{"compound": "ordered Al0.25Ga0.75OF", "space_group": "P-6m2, no. 187", "method": "vdW-DF2", "volume per atom [Å3/atom]": 12}
{"compound": "Mg3Sc4Ru", "space_group": "P4/mmm, no. 123", "method": "r2SCAN", "volume per atom [Å3/atom]": 22}
{"compound": "Zn2Al7", "space_group": "P-31m", "method": "r2SCAN", "volume per atom [Å3/atom]": 16}
{"compound": "ordered Hg0.8Zn0.2Se0.4Te0.6", "space_group": "R3m, no. 160", "system": "-1% biaxial strain parallel to (11-20)", "method": "LC-ωPBE+SOC", "volume per atom [Å3/atom]": 29}
{"compound": "La2Co4SbAs3", "space_group": "Amm2", "method": "HSE06", "remark": "doubtful: the cell isn't fully relaxed", "volume per atom [Å3/atom]": 19}
{"compound": "ordered Ga0.75Al0.25P0.5Sb0.5", "space_group": "P3m1, no. 156", "system": "under uniaxial strain of -1% in the [11-20] direction", "method": "optPBE-vdW", "volume per atom [Å3/atom]": 26}
{"compound": "TiCr2", "space_group": "Fd-3m, no. 227", "method": "TM", "volume per atom [Å3/atom]": 13, "experimental value": "TiCr2 (P63/mmc): volume = 14.05 Å³/atom (diffraction)"}
{"compound": "ordered ZnSn0.5Si0.5As2", "space_group": "I-42m, no. 121", "system": "external pressure of 1.5 GPa", "method": "LDA", "volume per atom [Å3/atom]": 22}
{"compound": "Fe3Zn", "space_group": "Cmmm, no. 65", "method": "PBEsol", "remark": "doubtful", "volume per atom [Å3/atom]": 11}
{"compound": "ordered Hf2.5Zr0.5As4", "space_group": "I-4, no. 82", "method": "PBEsol", "volume per atom [Å3/atom]": 19}
{"compound": "Fr2Ga2P2O", "space_group": "C2/m", "method": "HSE06", "volume per atom [Å3/atom]": 26}
{"compound": "SrCaGe", "space_group": "F-43m, no. 216", "method": "PBEsol0", "volume per atom [Å3/atom]": 33, "experimental value": "SrCaGe (Pnma): volume = 30.77 Å³/atom (diffraction)"}